When SZr (P4/nmm, no. 129) (+1% (001) biaxial strain) is calculated with HSE03, the volume per atom is 17.8 Å3/atom. Measurements on unstrained SZr (P4/nmm) find a volume of 19.88 Å³/atom (diffraction).